DFT results

Calculations on CaAg2TeSe4 in Imma, orthorhombic with r2SCAN+rVV10 (remark: doubtful: it includes the strain energy of another functional's geometry) yield an E_f of -0.57 eV atom⁻¹.
Calculations on MgPb3Sn2Se6 in P3m1, trigonal with DFT-HSE06 yield an E_f of -0.65 eV atom⁻¹.
With DFT-PBEsol, we obtain for CaTcF6 in Fm-3m an E_f of -2.68 eV atom⁻¹.
Calculations on Ni6Cu2SnPb11 in Pm with SOGGA (remark: doubtful: it includes the strain energy of another functional's geometry) yield an E_f of 0.10 eV atom⁻¹.
Calculations on Eu2Co3RuSi4 in C222 with SevenNet-l3i5 (machine-learned potential) yield an E_f of -0.69 eV atom⁻¹.
With DFT-r2SCAN, we obtain for Rb6Tl3AsP2 in C2, monoclinic an E_f of -0.35 eV atom⁻¹.
Calculations on Ni4Cu3Al7 in Amm2, orthorhombic with DFT-HSE06 yield an E_f of -0.52 eV atom⁻¹.
Calculations on mercury(II) telluride in P42/mnm, tetragonal with WC (remark: doubtful: it includes the strain energy of another functional's geometry) yield an E_f of -0.08 eV atom⁻¹. Experiment gives HgTe (F-43m) a formation enthalpy of -33.9 kJ/mol (298 K).
Calculations on Al3Ga3PAs2Sb3 in Cm, monoclinic with MACE-MPA-0 (machine-learned potential) yield an E_f of -0.27 eV atom⁻¹.
Calculations on Zr6C3O2 in C2/m with MACE-MPA-0 (machine-learned potential) yield an E_f of -1.53 eV atom⁻¹.
With DFT-HSE06, we obtain for Cs2ThCl6 in Fm-3m, cubic an E_f of -2.33 eV atom⁻¹. In the lab, Cs2ThCl6 (P-3m1) shows a formation enthalpy of -2128 kJ/mol, or -2.451 eV/atom (298 K, solution calorimetry in hydrochloric acid).
With rVV10, we obtain for HfZrTaTe2Se4 in Cm, monoclinic an E_f of -0.91 eV atom⁻¹.